PET-OMat-S (machine-learned potential) gives AgMn$_{2}$Zn in P4/mmm (remark: not the ground state) an elastic constant C$_{44}$ of 64.78 GPa, a ν$_{H}$ of 0.294, a polycrystalline longitudinal sound velocity of 4.245 km s⁻¹, a v$_{t}$ (polycrystal) of 2.294 km s⁻¹ and an elastic Debye temperature θ$_{D}$ of 308.2 K.

GGA-PBE gives a two-dimensional (2D) nanosheet of In$_{2}$SeTe (remark: doubtful) an ionization potential of 5.44 eV.

GGA-PBE predicts that CeO$_{3}$Sr in P3m1 (-4.5% equibiaxial strain in (0001)) has a V/N of 15.0 Å³/atom.

GGA-PBEsol predicts that Zn3B2Ge3C2 in P-6m2 has a lattice constant a of 3.473 angstrom, a c lattice constant of 12.23 angstrom, a density ρ of 5.976 g/cc and a mean nearest-neighbor separation of 2.077 angstrom.

r²SCAN gives Ba2ScTaO6 in P4/mmm (-3.6% biaxial strain in the (001) plane, other dimensions held) a calculated smallest valence-to-conduction band gap at the same k-point of 1.558 eV. In experiments on unstrained Ba2ScTaO6 (Fm-3m), the band gap is 4.66 eV (powder, diffuse reflectance).

GGA-PBEsol gives AgInSTe in I2$_{1}$2$_{1}$2$_{1}$ (-0.75% axial strain in the [010] direction) a V/N of 28.0 Å³/atom.

GGA-PBEsol predicts that tetragonal O$_{3}$PbTi (+3% equibiaxial strain in (110)) has a lattice constant a of 3.906 angstrom, a density ρ of 7.651 g/cc, a mean nearest-neighbor separation of 1.998 angstrom, a shortest Pb–neighbor distance in the first coordination shell of 2.495 angstrom, a longest Pb bond length in the first coordination shell of 2.889 angstrom and a relative change in the (110) interplanar spacing of -1.480 %. Experimentally, unstrained O3PbTi (tetragonal perovskite, P4mm) has a = 3.899, c = 4.153 Å (298 K). Experimentally, unstrained O3PbTi (tetragonal, P4mm) has a density of 7.94 g/cm³ (calculated from crystal structure).

TPSS predicts that GeSi$_{4}$Sn$_{3}$ in P2 has a DOS near E$_{F}$ (about ±0.2 eV) of 0.028 states/eV per atom.